According to PBE+D3(BJ), an ultrathin sheet of BiInSe$_2$Te [R3m] (3 layers) (remark: doubtful) has an ionization energy of 5.30 eV.
At the DFT-LDA level, the (001) face of B20 MnSi (6.7 Å film) shows a D(E) averaged from about 0.2 eV below to about 0.2 eV above E$_F$ of 0.740 states/eV per atom, a spin polarisation of the electronic states near the Fermi level of -27.63 % and a largest atomic spin magnetic moment of 2.534 μ_B.
At the DFT (PBEsol) level, the (100) face of GePd$_2$Si [P2$_1$] (14.8 Å film) shows a mean NN distance of 2.473 Å, a distance between the top and bottom atomic planes of the slab of 13.45 Å and a shortest interatomic distance of 2.397 Å.
According to SevenNet-0 (machine-learned potential), a Ba$_{K}$ center in cubic perovskite H$_3$KMg (1 in 8) has a substitution energy of -1.10 eV.
At the r2SCAN meta-GGA level, a sheet of 1T-PtSe2 [P-3m1] (3 layers) shows a total DOS at the Fermi energy of 0.106 states/eV per atom.
At the PBE+SOC level, the (001) surface of SnC [Fm-3m] (9.5 Å film) (remark: doubtful) shows a D(E) averaged from about 0.2 eV below to about 0.2 eV above E$_F$ of 0.425 states/eV per atom.
At the DFT (PBE) level, the (0001) face of Ga$_3$Pt$_2$ [P$\bar{3}$m1] (10.5 Å film) (remark: doubtful) shows a D(E) averaged from about 0.2 eV below to about 0.2 eV above E$_F$ of 0.234 states/eV per atom.
According to DFT-LDA, a Cu$_{Si}$ center (10-fold site) in CoNiSi$_4$ [R$\bar{3}$m] (1 in 16) (remark: doubtful: it includes the strain energy of another functional's geometry) has a substitution energy of 1.39 eV.
According to PET-MAD-S 1.6 (machine-learned potential), the (11$\bar{2}$0) face of Ag$_2$Th [P6/mmm] (4.8 Å film) has an E$_{surf}$ of 1.21 J/m².
At the DFT (PBE) level, C$_2$SiTa [P3m1] shows an a of 3.218 Å and a c lattice constant of 5.554 Å.
At the DFT-LDA level, the (001) face of C54 Si$_2$Ti [Fddd] (10.6 Å film) shows a WF of 3.95 eV. In the lab, Si2Ti (Fddd) shows a work function of 3.95 eV.
At the DFT (PBE) level, the (100) face of CoGePtSi [P2$_1$] (9.6 Å film) shows an E$_{surf}$ of 0.69 J/m².
According to PET-OMat-S (machine-learned potential), a neutral V$_{Mg}$ center in AlMg$_3$Pt$_2$ [Fd$\bar{3}$m] (24-atom cell, from the pure elements) has a formation energy E$_f$ of 1.81 eV.
At the r2SCAN meta-GGA level, a Pd$_{Ag}$ center in Ag$_2$AlMg [Fm$\bar{3}$m] (1 in 16) shows a D(E) averaged from about 0.4 eV below to about 0.4 eV above E$_F$ of 0.220 states/eV per atom.
At the DFT (PBEsol) level, F substituting for O in ZnO [I4/mmm] (under -0.8% of biaxial strain in the (001) plane, 1 in 16) shows an a of 2.998 Å, a c lattice constant of 4.370 Å, an average distance from the impurity site to the 6 nearest atoms of 2.236 Å and an atomic volume change ΔΩ/Ω$_0$ of 1.694 %.
According to CHGNet 0.3.0 (machine-learned potential), the (010) face of Li$_2$O$_2$Pd [Immm] (3.8 Å film) has an E$_{surf}$ of 0.42 J/m².
According to HSE06 hybrid DFT, the (11$\bar{2}$0) face of SSeSn$_2$ [R$\bar{3}$m] (4.1 Å film) has a theoretical VBM–CBM gap of 1.80 eV.
According to DFT (PBE), the (111) face of Cu3Au-type Ni$_3$Pt (4.2 Å film) has a D(E) averaged from about 0.2 eV below to about 0.2 eV above E$_F$ of 1.795 states/eV per atom, a spin polarisation of the electronic states near the Fermi level of -77.93 % and a largest atomic spin magnetic moment of 0.795 μ_B.
According to DFT-LDA, the (11$\bar{2}$0) face of COV$_2$ [R$\bar{3}$m] (5.8 Å film) has a mean NN distance of 1.940 Å, a distance between the top and bottom atomic planes of the slab of 4.580 Å and a shortest interatomic distance of 1.905 Å.
According to r2SCAN meta-GGA, the (010) face of NiPtSi$_2$Ti$_2$ [Pmc2$_1$] (7.2 Å film) (remark: doubtful: it includes the strain energy of another functional's geometry) has an E$_{surf}$ of 2.55 J/m².
At the DFT (PBE) level, HfO$_8$SiTiZr [P2] shows an electron effective mass m* of 1.00 m_0.
According to r2SCAN+rVV10, an ultrathin sheet of beta-GaS (2 layers) has an ionization energy of 6.25 eV. In experiments on GaS (P63/mmc), the ionisation energy is 6.5 eV (ultraviolet photoemission in ultrahigh vacuum).
According to DFT (PBE), the (110) surface of CrSi2 [I4/mmm] (6.5 Å film) (remark: doubtful) has a D(E) averaged from about 0.2 eV below to about 0.2 eV above E$_F$ of 0.901 states/eV per atom.
At the DFT-LDA level, a Zn$_{Li}$ center in Hg$_3$Li [P6$_3$/mmc] (1 in 6) shows a D(E) averaged from about 0.4 eV below to about 0.4 eV above E$_F$ of 0.274 states/eV per atom.